## ordered W0.5Mo0.5SSe (Pm), substitutional nitrogen on the sulfur site (site 3 of 4), doped with 12.5% nitrogen
PBE+D3(BJ) results
lattice parameter along the a axis: 5.545 Å
unit cell dimension b: 3.206 Å
cell parameter along the c axis: 12.48 Å
mean distance between the dopant and its 3 nearest neighbours: 1.991 Å
change in cell volume per atom: -0.707 %

## germanium diselenide (C2/c)
r2SCAN+D3(BJ) results
lattice parameter along the a axis: 8.102 Å
unit cell dimension b: 9.375 Å
cell parameter along the c axis: 6.153 Å
density: 4.386 g cm⁻³
mean distance to the closest neighbouring atom: 2.371 Å
average distance from Ge to its 4 nearest neighbors: 2.371 Å
experimental value: GeSe2 (amorphous): density 4.16 g/cm³ (293 K)

## pyrite-type palladium diselenide
DFT (PBE) results
lattice parameter along the a axis: 6.268 Å
density: 7.131 g cm⁻³
mean distance to the closest neighbouring atom: 2.501 Å
shortest interatomic distance d_min: 2.438 Å
experimental value: PdSe2 (distorted pyrite-type orthorhombic, Pbca): density 6.77 g/cm³

## TaMoS2Se2 (P3m1), substitutional tellurium on the selenium site (next to 3 Mo), 1 out of 8
PBE+D3(BJ) results
lattice parameter along the a axis: 3.302 Å
cell parameter along the c axis: 12.43 Å
mean distance between the dopant and its 3 nearest neighbours: 2.705 Å
change in cell volume per atom: 1.416 %

## GaAlNAs (R3m)
DFT (PBE) results
lattice parameter along the a axis: 3.541 Å
cell parameter along the c axis: 18.29 Å
density: 4.655 g cm⁻³
mean distance to the closest neighbouring atom: 2.110 Å
shortest interatomic distance d_min: 1.997 Å

## ordered NiGe0.5Si0.5 (Pmn2_1)
DFT (PBEsol) results
lattice parameter along the a axis: 3.372 Å
unit cell dimension b: 5.251 Å
cell parameter along the c axis: 5.634 Å
density: 7.262 g cm⁻³
mean distance to the closest neighbouring atom: 2.295 Å
shortest interatomic distance d_min: 2.256 Å

## ordered Al0.75In0.25Sb (P-43m)
DFT (PBEsol) results
lattice parameter along the a axis: 6.252 Å

## yttrium tantalate (P2_1), substitutional fluorine on the oxygen site (next to 2 Ta), doped with 6.25% fluorine
DFT (PBEsol) results
lattice parameter along the a axis: 5.179 Å
unit cell dimension b: 5.208 Å
cell parameter along the c axis: 5.332 Å
mean distance between the dopant and its 2 nearest neighbours: 2.153 Å
change in cell volume per atom: 1.179 %

## germanium
DFT (r2SCAN) results
lattice parameter along the a axis: 5.676 Å
experimental value: a = 5.658 Å (diamond, single crystal, 298 K, undoped)

## ordered Ga0.75Al0.25P0.5As0.5 (R3m)
DFT (PBE) results
lattice parameter along the a axis: 3.975 Å
cell parameter along the c axis: 38.97 Å

## YZnGaO4 (R3m)
DFT (PBEsol) results
lattice parameter along the a axis: 3.444 Å
cell parameter along the c axis: 25.05 Å

## ordered In0.5Ga0.5Sb (Pmn2_1)
DFT (PBE) results
lattice parameter along the a axis: 4.541 Å
unit cell dimension b: 9.118 Å
cell parameter along the c axis: 6.408 Å
density: 5.358 g cm⁻³
mean distance to the closest neighbouring atom: 2.732 Å
average distance from In to its 4 nearest neighbors: 2.856 Å

## beta-gallium(III) oxide (C2/m), substitutional fluorine on the oxygen site (site 1 of 3), 1 out of 18
DFT (PBE) results
lattice parameter along the a axis: 12.70 Å
unit cell dimension b: 3.092 Å
cell parameter along the c axis: 5.913 Å
mean distance between the dopant and its 3 nearest neighbours: 2.099 Å
change in cell volume per atom: 2.968 %

## CsEuSi4 (Pmmm), substitutional tin on the silicon site (8-fold site), 1 out of 16
DFT (PBEsol) results
lattice parameter along the a axis: 3.918 Å
unit cell dimension b: 4.284 Å
cell parameter along the c axis: 9.630 Å
mean distance between the dopant and its 2 nearest neighbours: 2.556 Å
change in cell volume per atom: 2.036 %

## B2 TiRu
DFT (r2SCAN) results
lattice parameter along the a axis: 3.070 Å
density: 8.551 g cm⁻³
mean distance to the closest neighbouring atom: 2.658 Å
shortest interatomic distance d_min: 2.658 Å
experimental value: a = 3.06 Å

## RuFeNiAl (F-43m), substitutional iridium on the ruthenium site, 1 out of 8
DFT (PBE) results
lattice parameter along the a axis: 5.886 Å
mean distance between the dopant and its 8 nearest neighbours: 2.558 Å
change in cell volume per atom: 0.229 %

## ordered Ge0.25Si0.75 (R3m), substitutional gallium on the germanium site (site 2 of 4), 1 out of 12
DFT (PBEsol) results
lattice parameter along the a axis: 3.890 Å
cell parameter along the c axis: 76.13 Å
mean distance between the dopant and its 4 nearest neighbours: 2.400 Å
change in cell volume per atom: 0.104 %

## ZrSiC2 (P63mc), N substituting for C (3-fold site), 6.25% N
DFT (r2SCAN) results
lattice parameter along the a axis: 3.292 Å
cell parameter along the c axis: 11.30 Å
mean distance between the dopant and its 3 nearest neighbours: 2.018 Å
change in cell volume per atom: -0.506 %

## Mg3Cu3As4 (P-43m)
DFT (PBE) results
lattice parameter along the a axis: 5.887 Å

## SnSi5C6 (P3m1), substitutional phosphorus on the silicon site (site 1 of 5), 1 out of 15
DFT (PBE) results
lattice parameter along the a axis: 3.166 Å
cell parameter along the c axis: 15.68 Å
mean distance between the dopant and its 4 nearest neighbours: 1.842 Å
change in cell volume per atom: -0.620 %

## CeCuZnP2 (P3m1), Hf substituting for Ce, 25% Hf
DFT (PBE) results
lattice parameter along the a axis: 3.975 Å
cell parameter along the c axis: 6.588 Å
mean distance between the dopant and its 12 nearest neighbours: 3.053 Å
change in cell volume per atom: -3.428 %

## GaAlP2 (P-4m2)
DFT (PBEsol) results
lattice parameter along the a axis: 3.858 Å
cell parameter along the c axis: 5.453 Å
density: 3.246 g cm⁻³
mean distance to the closest neighbouring atom: 2.361 Å
average distance from P to its 4 nearest neighbors: 2.362 Å

## ordered SnS1.25Se0.75 (Pm)
PBE+D3(BJ) results
lattice parameter along the a axis: 8.735 Å
unit cell dimension b: 3.729 Å
cell parameter along the c axis: 8.762 Å
density: 5.093 g cm⁻³
mean distance to the closest neighbouring atom: 2.607 Å
∠(a, c) of the conventional cell: 94.99 deg

## FePtNi4 (P3m1), Li substituting for Ni (next to 9 Ni and 3 Pt), 25% Li
DFT (PBEsol) results
lattice parameter along the a axis: 2.571 Å
mean distance between the dopant and its 12 nearest neighbours: 2.584 Å
change in cell volume per atom: 1.703 %

## Ti3NbCN3 (R3m)
DFT (PBE) results
lattice parameter along the a axis: 3.048 Å
cell parameter along the c axis: 29.97 Å

## gallium bismuthide (P4/nmm), substitutional cadmium on the gallium site, doped with 12.5% cadmium
DFT (PBE) results
lattice parameter along the a axis: 4.751 Å
cell parameter along the c axis: 4.861 Å
mean distance between the dopant and its 8 nearest neighbours: 3.226 Å
change in cell volume per atom: -0.508 %

## HfTi2C3 (P-3m1), substitutional sodium on the hafnium site, 1 out of 4
DFT (r2SCAN) results
lattice parameter along the a axis: 3.141 Å
cell parameter along the c axis: 7.724 Å
mean distance between the dopant and its 6 nearest neighbours: 2.366 Å
change in cell volume per atom: 0.409 %

## ordered In0.6Al0.4As (R3m)
DFT (r2SCAN) results
lattice parameter along the a axis: 4.194 Å
cell parameter along the c axis: 51.52 Å
density: 4.906 g cm⁻³
mean distance to the closest neighbouring atom: 2.538 Å
shortest interatomic distance d_min: 2.447 Å

## B20 manganese monosilicide
DFT (PBEsol) results
lattice parameter along the a axis: 4.471 Å
density: 6.171 g cm⁻³
mean distance to the closest neighbouring atom: 2.259 Å
shortest interatomic distance d_min: 2.259 Å
experimental value: a = 4.557 Å (cubic), density 5.815 g/cm³ (FeSi type)

## IrAl5Cu (P-6m2), substitutional gold on the aluminum site (site 6 of 6), doped with 10% gold
DFT (PBE) results
lattice parameter along the a axis: 2.871 Å
cell parameter along the c axis: 30.39 Å
mean distance between the dopant and its 12 nearest neighbours: 2.904 Å

## LiNbO3-type zinc metagermanate (R3c), substitutional bismuth on the zinc site, doped with 25% bismuth
DFT (r2SCAN) results
lattice parameter along the a axis: 5.183 Å
cell parameter along the c axis: 13.39 Å
mean distance between the dopant and its 3 nearest neighbours: 2.309 Å
change in cell volume per atom: 9.004 %

## NiMn (P4/mmm), substitutional copper on the nickel site, 1 out of 18
DFT (PBEsol) results
lattice parameter along the a axis: 2.479 Å
cell parameter along the c axis: 3.581 Å
mean distance between the dopant and its 12 nearest neighbours: 2.513 Å
change in cell volume per atom: 0.445 %